| crystal | space group | system | method | volume [Å^3/atom] | experiment |
|---|---|---|---|---|---|
| AsAuSi | F-43m | - | r²SCAN | 19.8 | - |
| BiGeSb3Te7 | P3m1 | - | r2SCAN+rVV10 | 32.2 | - |
| HfZrTi2Se8 (hafnium zirconium titanium selenide) | Pm | - | PBEsol | 21.1 | - |
| Zr4HfO10 | Immm | - | SevenNet-l3i5 (machine-learned potential) | 11.3 | - |
| WMoSi4 | Cmmm | +3% biaxial strain in the (100) plane | LDA | 13.8 | - |
| Bi4GeTe7 | P-3m1 | - | rev-vdW-DF2 | 33.3 | - |
| O2SeSrZr | P4/mmm | - | PBEsol | 18.6 | - |
| vacancy-ordered double perovskite cesium hexachlorostannate(IV) | - | - | MACE-MPA-0 (machine-learned potential) | 34.6 | volume = 30.97 Å³/atom (diffraction) |